First-principles data

Compound & Space group & Case & Functional & Remark & Result & experiment \\
\hline
Ta6CoSn2 & P31m & - & GGA-PBEsol & - & density of states within about 0.4 eV of the Fermi level 0.661 states/eV per atom & - \\
Ti6Cr2C3N5 & P1 & O substituting for N (site 4 of 5), 1 in 10 & GGA-PBEsol & - & lattice constant a 2.979 Å; lattice constant b 6.638 Å; lattice constant c 7.852 Å; mean distance from the doped site to its 6 nearest neighbours 2.176 Å; change in volume per atom 0.223 % & - \\
TaNb4Mn5 & P4/mmm & (101) surface, 11.9 Å film & GGA-PBEsol & - & density of states within about 0.2 eV of the Fermi level 0.846 states/eV per atom & - \\
Ba2ZnAsBi & P21/m & - & r²SCAN & - & calculated band gap 0.55 eV & - \\
Ga2CuAsSe2 & Cmc21 & - & GGA-PBEsol & without LO-TO splitting & top optical phonon 273 cm-1 & - \\
Ra2ZrO4 (radium zirconium oxide) & I4/mmm & neutral Ra vacancy (VRa), 35-atom supercell, referenced to the pure elements & r²SCAN & - & defect formation energy 8.15 eV & - \\
IrSbTe & P213 & - & LDA & - & energy of formation -0.31 eV/atom & - \\
Ca3Zn2As4 & C2/m & (010) surface, 6.2 Å film & HSE06 & doubtful: the gap is so narrow that the bands may be crossed or inverted & calculated smallest direct gap 0.166 eV & - \\
Sr-Ag-Al-Sn compound Sr2Ag3AlSn4 & P-4m2 & neutral Ag vacancy (VAg) (5-fold site), 30-atom supercell, referenced to the pure elements & r²SCAN & - & defect formation energy 0.49 eV & - \\
K2TeI4 & I4/mmm & neutral I vacancy, 28-atom cell, from the pure elements & HSE06 & doubtful: it includes the strain energy of another functional's geometry & defect formation energy 1.53 eV & - \\
MnPd6Ni & P4/mmm & Fe substituting for Ni, 1 in 4 & LDA & - & density of states within about 0.4 eV of the Fermi level 1.300 states/eV per atom; spin polarisation near the Fermi level -14.30 %; net spin moment of the cell 26.08 μB; largest spin moment on one atom 3.835 μB & - \\
ordered Ba0.75Sr0.25 & P-6m2 & Lu at the Ba position (LuBa) (next to 12 Ba), 1/27 substitution & r²SCAN & - & density of states within about 0.4 eV of the Fermi level 1.681 states/eV per atom & - \\
Ga2AlN3 (gallium aluminum nitride) & P-4m2 & C at the N position (CN) (site 1 of 3), 1/24 substitution & r²SCAN & - & calculated gap between filled and empty levels 0.000 eV & - \\
nickel orthosilicate (Ni2SiO4) & Fd-3m & Li at the Ni position (LiNi), 1/8 substitution & r²SCAN & - & lattice constant a 7.999 Å; mean distance from the doped site to its 6 nearest neighbours 2.072 Å; change in volume per atom -1.576 % & - \\
PtPdTe2Se2 & Pc & neutral Te-on-Se antisite (next to 1 Pd, 2 Pt and 1 Te), 24-atom cell & GGA-PBEsol & - & calculated gap between filled and empty levels 0.000 eV & - \\
Ni-Ag-Cu-Al compound NiAgCu2Al6 & P3m1 & - & PET-OMat-S (machine-learned potential) & - & lowest optical phonon at the zone centre (negative if imaginary) 70.19 cm⁻¹ & - \\
hexagonal WO3 & P6/mmm & Si substituting for O (site 1 of 2), 5.56% Si & r²SCAN & - & calculated widest gap near the Fermi level 1.014 eV; calculated gap between filled and empty levels 0.000 eV & WO3 (P6/mmm): band gap 2.81 eV (nanostructure, UV-vis diffuse reflectance) \\
LaYSeS & R3m & (11-20) surface, 12.1 Å film & PET-OMat-S (machine-learned potential) & - & surface energy 0.84 J/m2 & - \\
NaBaHgBi & F-43m & - & GGA-PBEsol & without LO-TO splitting & top optical phonon 122 cm-1 & - \\
TiNiSi2 (titanium nickel silicide) & - & (100) slab, ca. 11 Å thick, in the ordered crystal's own setting & r²SCAN & - & work function 4.53 eV & - \\
YScSe2 (yttrium scandium selenide) & Cm & - & r²SCAN & - & density of states within about 0.4 eV of the Fermi level 0.440 states/eV per atom; shear modulus (Hill average) 50.59 GPa; Young's modulus (Hill average) 126.5 GPa; Poisson's ratio (Hill average) 0.250; longitudinal speed of sound in a polycrystal 5.287 km/s; transverse speed of sound in a polycrystal 3.051 km/s & - \\
In3Ga2AlAs6 (indium gallium aluminum arsenide) & Pm & neutral As-on-Ga antisite defect (AsGa) (site 1 of 2), 24-atom supercell & HSE06 & - & calculated gap between filled and empty levels 0.000 eV & - \\
(010)-oriented Ga3PAs2 surface & Cc & film 11.8 angstroms in thickness & r²SCAN & - & ionization energy 5.25 eV & - \\
Ga3In2As4Sb & Cm & neutral Cu at an interstitial site (Cu_i), 30-atom supercell & HSE06 & - & calculated widest gap near the Fermi level 0.422 eV; calculated gap between filled and empty levels 0.000 eV & - \\
(100)-oriented K5H4F surface & Immm & film 5.9 angstroms in thickness & HSE06 & - & surface energy 0.34 J/m2 & - \\
(010)-oriented Cu3SbTe4 surface & Pmn21 & film 14.6 angstroms in thickness & HSE06 & - & work function 5.33 eV & - \\
Cs3IrF6 (cesium iridium fluoride) & C2/m & neutral O at an interstitial site (O_i), 30-atom supercell, referenced to the pure elements & HSE06 & doubtful: it includes the strain energy of another functional's geometry & defect formation energy 0.14 eV & - \\
In4Se3S & P2/m & - & HSE06+D3 & - & calculated band gap 1.41 eV & - \\
TaW3Se8 (tantalum tungsten selenide) & Pmm2 & - & r²SCAN+D3(BJ) & - & volume 20.9 Å³/atom & - \\
Ir-Rh compound Ir2Rh3 & P21/m & (010)-oriented surface, film 7.6 angstroms in thickness & GGA-PBEsol & - & work function 5.39 eV & - \\
Cd2HgTe3 (cadmium mercury telluride) & Imm2 & (010)-oriented surface, film 6.9 angstroms in thickness & GGA-PBEsol & - & ionization energy 5.02 eV & - \\
Ta-Nb-Ni compound Ta5Nb2Ni6 & R-3m & - & HSE06 & - & density of states within about 0.4 eV of the Fermi level 0.715 states/eV per atom & - \\